DFT results

Formula & Symmetry & System & Theory & Remark & Highest zone-center phonon frequency [cm-1] & expt. \\
\hline
intermetallic YPd & #63 & - & DFT (PBEsol) & without LO-TO splitting & 172 & - \\
Ba2Mn2FeCoP4 & C222 & at 6 GPa & PET-OMAD-S (machine-learned potential) & without LO-TO splitting & 453 & - \\
TiVPd2Si4 & P4/mmm & - & N12 & without LO-TO splitting & 346 & - \\
intermetallic CoPt$_4$Ni & #123 & [100] axis strained uniaxially by +0.75% & DFT (PBEsol) & without LO-TO splitting & 251 & - \\
CdCu$_2$GeTeSe$_3$ & #8 & - & r2SCAN meta-GGA & without LO-TO splitting & 254 & - \\
zinc monoxide & #160 & - & DFT (PBEsol) & without LO-TO splitting & 538 & ZnO (P63mc): highest zone-centre phonon = 552 cm⁻¹ (the silent B1 mode, at 10 K, by inelastic neutron scattering, on a single crystal) \\
yttrium scandium nitride YScN$_2$ & #12 & - & r2SCAN meta-GGA & without LO-TO splitting & 656 & - \\
triiodoborane & #176 & 6 GPa & r²SCAN+D3(BJ) & without LO-TO splitting & 716 & - \\
mercury zinc selenide HgZn$_5$Se$_6$ & #156 & - & r2SCAN meta-GGA & without LO-TO splitting & 241 & - \\
manganese aluminum silicide Mn$_4$Al$_3$Si & #123 & - & DFT (PBEsol) & without LO-TO splitting & 361 & - \\
intermetallic MgY$_2$Rh$_2$ & #71 & 3 GPa & MACE-MPA-0 (machine-learned potential) & without LO-TO splitting & 314 & - \\
CaZnF5 & C2/c & on the lattice of SrZnF5 & PET-MAD-S 1.6 (machine-learned potential) & without LO-TO splitting & 491 & - \\
calcium gold germanide CaAuGe & #187 & at the lattice parameters of BaAuGe & DFT (PBEsol) & without LO-TO splitting & 171 & - \\
ThOHCl & #166 & - & r²SCAN+D3(BJ) & without LO-TO splitting & 1328 & - \\
intermetallic BaSr$_2$Ga & #99 & - & DFT (PBEsol) & without LO-TO splitting & 115 & - \\
rubidium sodium silver oxide RbNa$_2$AgO$_2$ & #58 & - & r2SCAN meta-GGA & without LO-TO splitting & 562 & - \\
intermetallic Zn$_4$Pt$_2$InAl & #187 & - & HSE06 hybrid DFT & without LO-TO splitting & 286 & - \\
indium gallium aluminum antimonide In$_2$Ga$_4$AlSb$_7$ & #44 & - & PET-OMAD-S+D3(BJ) (machine-learned potential) & without LO-TO splitting & 329 & - \\
NaTlCdS2 & C2/m & - & DFT (PBEsol) & without LO-TO splitting & 252 & - \\
gold lanthanum oxide AuLaO$_2$ & #166 & - & HSE06 hybrid DFT & without LO-TO splitting & 641 & - \\
intermetallic ZrZn$_5$ & #65 & - & PET-OMat-S (machine-learned potential) & without LO-TO splitting & 218 & - \\
AgCu$_2$SbTe$_4$ & #121 & 4 GPa & DFT (PBEsol) & without LO-TO splitting & 214 & - \\
CsRbK$_2$Au$_2$Sb$_2$ & #6 & -1.5% biaxial strain parallel to (001), zero out-of-plane strain & DFT (PBEsol) & without LO-TO splitting & 183 & - \\
ZrTa$_3$Si$_4$Te$_4$ & #107 & (001) plane strained biaxially by +1.2% & rVV10 & without LO-TO splitting & 378 & - \\
CdAl$_2$GeN$_4$ & #121 & - & N12 & without LO-TO splitting & 733 & - \\
Ta$_2$Nb$_2$CN & #156 & - & PET-MAD-S 1.6 (machine-learned potential) & without LO-TO splitting & 599 & - \\
intermetallic Sc$_3$MgAg$_2$ & #123 & - & DFT (PBEsol) & without LO-TO splitting & 261 & - \\
intermetallic ScRhAu$_2$ & #123 & [110] axis strained uniaxially by +1.5% & r2SCAN meta-GGA & without LO-TO splitting & 223 & - \\
ordered Sc$_{0.5}$In$_{0.5}$N & #129 & - & r2SCAN meta-GGA & without LO-TO splitting & 604 & - \\
AgCuGa$_2$Te$_3$S & #8 & (001) plane strained biaxially by -1.5% & PET-MAD-S 1.6+D3(BJ) (machine-learned potential) & without LO-TO splitting & 312 & - \\
In4GaPSb4 & R3m & - & SevenNet-l3i5 (machine-learned potential) & without LO-TO splitting & 273 & - \\
SnHg2ZnTe4 & Pmm2 & - & r2SCAN meta-GGA & without LO-TO splitting & 194 & - \\